| compound | symmetry | system | theory | remark | result | observed |
|---|---|---|---|---|---|---|
| GaAl4Pt | P4/mmm | - | GGA-PBEsol | - | bulk modulus B 102 GPa | - |
| BiLa3Sc4O12 | P1 | biaxial ε_∥ = -2%, (001) plane | r²SCAN | - | static dielectric constant κ 40.6 | - |
| ZnCdMgSe3 | R3m | - | r²SCAN | - | average volume per atom 25.9 Å³/atom | - |
| Zn2CdSe2S | Cc | - | DFT-LDA | - | hole conductivity effective mass (directional harmonic mean) 0.223 m_0 | - |
| WZrS4 | P-6m2 | - | RPA@r2SCAN | - | ΔE_f -1.19 eV per atom | - |
| Ga2Pd2CaSr | P-3m1 | - | r²SCAN | without LO-TO splitting | highest phonon wavenumber at q = 0 (without LO–TO splitting) 200 cm-1 | - |
| CrVMoTiC2 | P4mm | - | HSE | - | ΔE_f -0.30 eV per atom | - |
| ordered In0.4Ga0.6As | Imm2 | - | GFN1-xTB (tight binding) | - | bulk modulus B 60 GPa | - |
| ordered AlP0.75As0.25 | R3m | biaxial ε_∥ = -1.5%, (0001) plane | GFN1-xTB (tight binding) | - | average volume per atom 21.0 Å³/atom | - |
| SnGa2MgN4 | Pmm2 | - | HISS | - | minimum optical phonon frequency ω_min at the Γ point (imaginary modes negative) 143.4 cm-1 | - |
| ZnMgGe | F-43m | - | HSE | - | Poisson's ratio (Voigt–Reuss–Hill average) 0.299; polycrystalline longitudinal sound velocity 4.555 km s⁻¹; transverse acoustic velocity v_T in polycrystalline form 2.439 km s⁻¹; Debye temperature Θ_D from the average sound velocity 304.5 K | - |
| zincblende MgS | - | - | DFT-LDA | - | average volume per atom 21.9 Å³/atom | MgS (Fm-3m): volume 17.61 Å³/atom (diffraction) |